Compound, Symmetry, System, Functional, Remark, Result, observed
MgPd6Au, P4/mmm, (110) plane strained biaxially by +4.5%, PBEsol, -, average DOS within approximately ±0.2 eV of the Fermi level 1.039 states/eV per atom; ΔE vs. the undeformed cell 47.61 meV per atom; average of the two in-plane principal stresses (tension taken as positive) 10.96 GPa, -
2H-aluminum phosphide, -, +1% [1-100] uniaxial strain, PBEsol, -, ΔE vs. the undeformed cell 0.778 meV per atom; longitudinal stress in uniaxial tension (+) or compression (−) 1.225 GPa, -
YSc2In2N5, Cmmm, -, SevenNet-l3i5 (machine-learned potential), -, bulk modulus B_0 166 GPa, -
Mo2Pt4NiSi5, Pm, -1% [001] uniaxial strain, r2SCAN, -, longest Mo–neighbour distance in the first coordination sphere 2.999 Å; mean strain normal to the load axis 0.354 %, -
In2PSb, P3m1, -, PBE+D3(BJ), -, average DOS within approximately ±0.2 eV of the Fermi level 0.052 states/eV per atom, -
AlInN2, R-3m, +0.75% [0001] uniaxial strain, HSE06@PBE, -, calculated minimum vertical band gap 3.653 eV, "Al0.5In0.5N (alloy, wurtzite, P63mc): optical gap 2.56 eV (film, sputtered on sapphire, degenerate n-type 10^20-10^21 cm-3, Burstein-Moss shifted)"
hexagonal boron nitride, -, +2.4% [11-20] uniaxial strain, rev-vdW-DF2, -, calculated band-gap energy 3.4 eV, "unstrained BN (hexagonal, P63/mmc): band gap 6.4 eV (approximate)"
SrRuO3, Cmcm, -, PBEsol, "doubtful: the k-mesh, or the interpolation on it, may be too coarse", density of states at the Fermi level 0.442 states/eV per atom, -
RuO2, P42/mnm, -, PBE, -, average DOS within approximately ±0.2 eV of the Fermi level 0.577 states/eV per atom; total energy with respect to the Pa-3 structure -60.43 meV per atom, -
NaCd2, Fd-3m, -, PBEsol, -, average DOS within approximately ±0.2 eV of the Fermi level 0.336 states/eV per atom, -
zinc-blende cadmium selenide, -, -, r2SCAN, -, effective mass of electrons 0.09 m0, "CdSe (F-43m): electron mass 0.119 m_e (film, doped, 10.5 nm, 4.2 K, cyclotron resonance)"
VCr3C4, Pmmm, -, PET-OMat-S (machine-learned potential), -, lowest optical phonon frequency at Γ (imaginary shown as negative) 103.1 1/cm, -
Cd3Be3SSe5, P3m1, -, MACE-MPA-0+D3(BJ) (machine-learned potential), -, arithmetic mean of the Voigt and Reuss shear moduli 10.53 GPa; polycrystalline Young's modulus (Hill) 29.95 GPa; C11 89.03 GPa; C12 45.78 GPa; C13 43.04 GPa; C33 148.2 GPa, -
TlBiBr4, Cmmm, -, PBEsol, -, atomic volume 39 A^3/atom, -
MgCd2SeTe2, Cm, -, r2SCAN+D4, -, effective mass of electrons 0.14 m0, -
CoBi, P63/mmc, -, LDA, -, formation enthalpy 0.1 eV per atom, -
WMoGe2Si2, Cmmm, -, PET-OMAD-S (machine-learned potential), -, atomic volume 14 A^3/atom, -
YGa4BN6, P3m1, -, rSCAN, -, harmonic mean of the directional hole effective masses 1.128 m0, -
Cr2HfZrN4, P2/m, lattice parameters set to Cr2HfTiN4 values, PBE, -, average DOS within approximately ±0.2 eV of the Fermi level 0.214 states/eV per atom; spin polarisation in the vicinity of the Fermi level -84.06 %; maximum site-projected spin moment 2.146 Bohr magnetons, -
SiZrO4, Cmmm, -, LDA, -, atomic volume 10 A^3/atom, SiZrO4 (I41/amd): volume 10.93 Å³/atom (diffraction)
MoCrB8, C2/m, -, PET-OMat-S (machine-learned potential), -, formation enthalpy -0.2 eV per atom, -
Tl2InGaSe4, I-42m, +4.5% [001] uniaxial strain, SevenNet-0 (machine-learned potential), -, ΔE vs. the undeformed cell 9.558 meV per atom; longitudinal stress in uniaxial tension (+) or compression (−) 2.397 GPa, -
FeSi-type manganese monosilicide, -, -, HSE06, -, net magnetization 0.5 μB/atom, saturation moment per atom 0.2 μB (below Curie temperature)
TaWCN, R3m, -, LAK, -, atomic volume 11 A^3/atom, -
Ga4Se3S, Cm, -, r2SCAN+D3(BJ), -, calculated minimum vertical band gap 1.593 eV, -
InGaAl2S6, R3, -, PBE, doubtful: it includes the strain energy of another functional's geometry, formation enthalpy -0.8 eV per atom, -
NiV2S4, C2/m, -, PBE, -, cell parameter a 12.20 Å; length of lattice vector b 3.229 Å; length of lattice vector c 5.853 Å; crystallographic density D_x 4.627 g/cm³; avg. NN distance r_NN 2.331 Å; β (conventional cell) 116.0 deg, -
lanthanum disilicate, P21/m, -, MACE-MPA-0+D3(BJ) (machine-learned potential), -, bulk modulus B_0 94 GPa, -
Li3Ni4NbO8, C2/m, moments aligned ferromagnetically, PBE, doubtful, net magnetization 0.5 μB/atom, -
Ba3In2O5F2, I4/mmm, -, SevenNet-0 (machine-learned potential), -, formation enthalpy -2.5 eV per atom, -
Ta3Nb, Fm-3m, -, PBE, -, C44 62.54 GPa; ν_H 0.364; polycrystalline P-wave velocity 4.358 km/s; polycrystalline shear wave velocity 2.013 km/s; elastic Debye temperature θ_D 256.5 K, "Nb0.25Ta0.75 (alloy, Im-3m): Debye temperature 260 K"
WHfSe2Te2, P-6m2, lattice parameters set to WMoSe2Te2 values, r2SCAN+D3(BJ), -, calculated band-gap energy 0.0 eV, -